DFT results

formula & space group & functional & polycrystalline shear modulus G [GPa] & E_iso [GPa] & aggregate Poisson's ratio & C11 [GPa] & C12 [GPa] & C13 [GPa] & experiment \\
\hline
TiBe12 & I4/mmm & PBE+D3 & 153 & 335 & 0.0959 & 396 & -5.3 & 33.2 & shear modulus = 128 GPa (D2b), Young's modulus = 294.9 GPa (polycrystal, nanoindentation), Poisson's ratio = 0.099 (D2b) \\
corundum-type Ti2O3 & R-3c & r2SCAN+D3 & 97.8 & 258 & 0.319 & 364 & 165 & 188 & shear modulus = 94.5 GPa, Poisson's ratio = 0.302 (α-Al2O3 type, 296 K, Hill average of single-crystal constants, ultrasonic pulse) \\
antifluorite Be2B & - & r2SCAN+D3 & 123 & 290 & 0.182 & 277 & 89.2 & 89.2 & shear modulus = 130 GPa (ceramic, contains BeO and BeB2 impurities, some porosity) \\
chalcopyrite AgGaSe2 & I-42d & DFT (PBE) & 17.8 & 47.8 & 0.342 & 68.1 & 43.1 & 42.7 & C11 = 80.1 GPa (inelastic neutron scattering), C12 = 51.6 GPa (inelastic neutron scattering), C13 = 52.6 GPa (inelastic neutron scattering) \\